First-principles data

formula  space group  system  method  remark  result  experiment
ZrNi4Ge2  P42/mnm, tetragonal  (2 0 1) surface plane, spin polarisation off  r²SCAN  -  electron work function 4.5 eV  -
CuInGeSe4  I-4  neutral Se vacancy, Se-rich  r²SCAN  -  defect formation enthalpy ΔHf 1.9 eV  -
YS2  P21/c, monoclinic  -  r²SCAN  -  incompressibility 85 GPa  -
RuPS  P21/c, monoclinic  -  r²SCAN  -  enthalpy of formation -0.7 eV atom⁻¹  -
CdPbSbP  Cc, monoclinic  -  r2SCAN+rVV10  -  net magnetization 0.0 μB per atom  -
Sr2SnO4  Cmce  interstitial Fe  the study of a defect (r2SCAN, against HSE06's band edges)  -  defect formation energy at mid-gap under the most favorable growth conditions 1.71 eV; interstitial formation energy at mid-gap (elemental reference) 1.71 eV  -
Ag24InSn7  Imm2, orthorhombic  -  r²SCAN  -  crystal density 9.78 g cm⁻³; signed distance to the hull of all other phases (positive above) 16 meV/atom; cohesive energy 2.93 eV atom⁻¹; DOS at the Fermi level 0.25 per eV per atom  -
SrMg2(PO4)2  P21/c, monoclinic  -  HSE  -  net magnetization 0.0 μB per atom  -
Lu12Y11NbO26(O2)11  P1, triclinic  -  HSE  -  calculated band gap 4.3 eV  -
Zr2Fe3Si  P63/mmc  (11-20) surface, slab: large  r²SCAN  -  r²SCAN adsorption energy of F -2.444 eV  -
Ga2SiTe  I-42d, tetragonal  neutral gallium vacancy, in the gallium-rich limit  r2SCAN+rVV10  -  defect formation enthalpy ΔHf 2.4 eV  -
CrTi15S32  R-3m, rhombohedral  -  r2SCANh  -  crystal density 3.18 g cm⁻³; signed distance to the hull of all other phases (positive above) 32 meV/atom  -
SrNi2Zn  Pmma, orthorhombic  -  r²SCAN  -  incompressibility 56 GPa  -
spinel ZnFe2O4  -  -  r²SCAN  -  net magnetization 0.0 μB per atom  -
Ru2O5  C2/c, monoclinic  -  r²SCAN  -  maximum local moment m_max 0.96 μ_B; magnetization 0.00 T; absolute spin polarisation at the Fermi level 0.00 %; FM stabilisation energy against the most favourable competing order -105 meV per magnetic atom  -
CeThCN  P4/mmm, tetragonal  -  r²SCAN  -  elongation of the equilibrium crystal shape 1.12; flatness of the Wulff construction 1; percentage of total facet area from the dominant form in the equilibrium morphology 69 %; ⟨γ⟩_Wulff 0.85 J m⁻²; formation energy of a 5 nm nanoparticle -0.889 eV atom⁻¹; particle sphericity from the Wulff construction 0.80  -
SrPd4Bi12  Im-3, cubic  -  r2SCAN+rVV10  -  average volume per atom 29 A^3/atom  -
Cu5SiO4  P21/c, monoclinic  -  HSE  -  calculated direct gap Eg^dir 1.82 eV; crystal density 5.87 g cm⁻³; signed distance to the hull of all other phases (positive above) 171 meV/atom  -
NaInS2  R-3m, rhombohedral  -  the study of doping limits (r2SCAN, against HSE06's band edges)  -  n-type Fermi-level pinning position below the conduction band edge 0.18 eV; p-type doping limit relative to the valence band maximum 0.55 eV; higher of the two doping limits, each measured into the gap from its band edge 0.55 eV  -
Ba7SrTa16O48  P-31m  -  r2SCANh  -  average volume per atom 15 A^3/atom  -
ordered Cd0.8Zn0.2O  R3m, rhombohedral  -  HSEsol  -  enthalpy of formation -1.1 eV atom⁻¹  -
HfZr3N2  P-3m1  -  r²SCAN  the magnetic order is undecided  net magnetization 0.1 μB per atom  -
ZnMnGeO4  Pnma, orthorhombic  -  r2SCAN+U+rVV10  -  crystal density 5.24 g cm⁻³; signed distance to the hull of all other phases (positive above) 32 meV/atom  -
ScCo3Al2  P-3m1, trigonal  -  GGA-PBEsol  -  average volume per atom 12 A^3/atom  -
Ba3Al2Sn2  Immm, orthorhombic  (0 0 1) surface plane  GGA-PBEsol  -  E_surf 0.3 J m⁻²  -
Al2GeTe  I-42d, tetragonal  -  DD-r2SCANH with spin-orbit coupling  -  calculated band gap 1.6 eV  -
cubic perovskite SrRuO3  -  -  r²SCAN  -  average volume per atom 12 A^3/atom  SrRuO3 (Pnma): volume = 12.08 Å³/atom (diffraction)
BaAl2Te4  P4/nbm, tetragonal  -  HSE  -  calculated band gap 2.3 eV  -
FeAlO3  R-3, rhombohedral  -  r2SCAN+U  -  calculated direct gap Eg^dir 2.51 eV  -
4H-SiC  P63mc  Co on Si's site  the study of a defect (r2SCAN, against HSE06's band edges)  -  defect formation energy at mid-gap under the most favorable growth conditions 3.84 eV; ΔHf of the defect at EF = E_VBM + Eg/2 on its energetically preferred site, in its most favorable growth limit 3.84 eV  -
Sc16MnAl47  I4/mmm, tetragonal  (1 1 0) surface plane  GGA-PBEsol  -  E_surf 1.5 J m⁻²  -
Ta3Sb5O15  Pnc2  (100) surface  band alignment in G0W0 (on r2SCAN's bands)  a learned potential puts a cut that couldn't be used 0.09 J/m² lower; the crystal distorts in a learned potential  G0W0 ionization potential of the most stable surface 5.82 eV; electron affinity χ at the G_0W_0 level 2.19 eV  -